Simulation summary

| compound | space group | system | method | result | experiment |
|---|---|---|---|---|---|
| PbSnSeTe | R3m | (11-20) facet, t_film = 6.6 Å | DFT (PBEsol) | average distance from each atom to its closest neighbor 2.791 Å; slab thickness d between the centres of the outermost atoms 4.473 Å; shortest interatomic distance 2.554 Å | - |
| rock-salt rubidium fluoride | Fm-3m | - | SevenNet-0 (machine-learned potential) | volume 23.5 Å^3/atom | volume = 22.43 Å³/atom (diffraction) |
| α-germanium(II) telluride | - | neutral Te_Ge center, biaxial ε_∥ = -1.6% on (0001), 32 atoms/cell | DFT (PBEsol) | average outward relaxation of the first-neighbor shell around the defect 0.122 Å; largest displacement of a host atom 0.200 Å | - |
| alpha-quartz SiO2 | P3121 | (10-10) surface, 7.2 Å film | DFT (r2SCAN) | surface formation energy 2.75 J/m² | surface energy = 1 J/m² (quartz, single crystal, (10-10) face) |
| perovskite gadolinium scandium oxide | - | - | DFT (PBE) | largest local magnetic moment (spin contribution) 6.788 μB | - |
| Ta3Ti | Fm-3m | (110) facet, t_film = 9.3 Å | PET-OMAD-S (machine-learned potential) | surface formation energy 2.32 J/m² | - |
| Ti3NbN4 | P4/mmm | (110) surface, 8.6 Å film | MACE-MPA-0 (machine-learned potential) | surface formation energy 1.11 J/m² | - |
| Sn5Ge3 | P-43m | P_Ge center, 1/12 substitution | DFT (PBEsol) | ΔE_sub 0.25 eV | - |